Calculated properties

Sc4SnB2Se (P-6m2, No. 187) by HISS → density of states N(E) averaged over approximately E_F ± 0.2 eV 0.451 states/eV per atom
Si (Ia-3), at 3 GPa by PBEsol → lowest q = 0 optical phonon frequency ν_opt (minus sign if imaginary) 143.3 cm⁻¹
V3PdN (Pm-3m, No. 221) by PBEsol → bulk modulus B_0 253 GPa
Cs2AgBiCl6 double perovskite (Fm-3m, No. 225), (001) in-plane biaxial strain of -1.6% by r2SCAN+D3(BJ)-ATM → strain energy per atom 2.982 meV per atom, direction-averaged in-plane stress σ_ip (positive for tension) -1.009 GPa
stannite Cu2CdSnS4 (I-42m), +2.4% uniaxial strain along [001] by BEEF-vdW → calculated band gap E_g 0.0 eV; vs observed: unstrained Cu2CdSnS4 (I-42m): band gap = 1.45 eV
Mg3NCl2I (Pm, No. 6) by r²SCAN (remark: without LO-TO splitting) → maximum zone-center phonon frequency (no LO-TO splitting) 629 cm⁻¹
Nb3B4 (Immm, No. 71), +3% [010]/[001] shear strain by PET-OMat-S (machine-learned potential) → strain energy per atom 6.537 meV per atom, shear stress component 6.565 GPa
Ca2MgAl3 (R-3m, No. 166) by PBEsol → average volume per atom 22 Å³/atom
Fe8Co2GaSn (I4/mmm, No. 139) by PBEsol → magnetization M 1.6 μB per atom
CoNi3 (R-3m), +2.4% biaxial strain in the (0001) plane by r2SCAN+rVV10 → magnetization M 1.0 μB per atom; vs observed: unstrained Co0.25Ni0.75 (alloy, Fm-3m): saturation moment per atom = 0.89 μB
InGaAlN3 (P3m1), -3% biaxial strain in the (11-20) plane, other dimensions held by B1WC → calculated band gap E_g 2.1 eV
Sc2CO (R-3m) by r²SCAN (remark: without LO-TO splitting) → maximum zone-center phonon frequency (no LO-TO splitting) 650 cm⁻¹
CuZnGe (F-43m, No. 216) by SevenNet-l3i5 (machine-learned potential) → average volume per atom 16 Å³/atom
SrCa2P2 (P-3m1) by HSE06 → highest zone-center phonon frequency of the computed cell 272.4 cm⁻¹
La2Ag3NiAl2 (P3m1, No. 156) by PBEsol → lowest q = 0 optical phonon frequency ν_opt (minus sign if imaginary) 53.56 cm⁻¹, phonon-limited basal-plane resistivity at 300 K 31.91 uOhm cm, e-ph resistivity at 300 K (I ∥ c) 155.6 uOhm cm, λ 0.615, electron MFP at 300 K 4.243 nm
GaTaO4 (Cmmm, No. 65) by AK13 → ⟨ε_∞⟩ 4.534, isotropically averaged refractive index n(λ → ∞) 2.129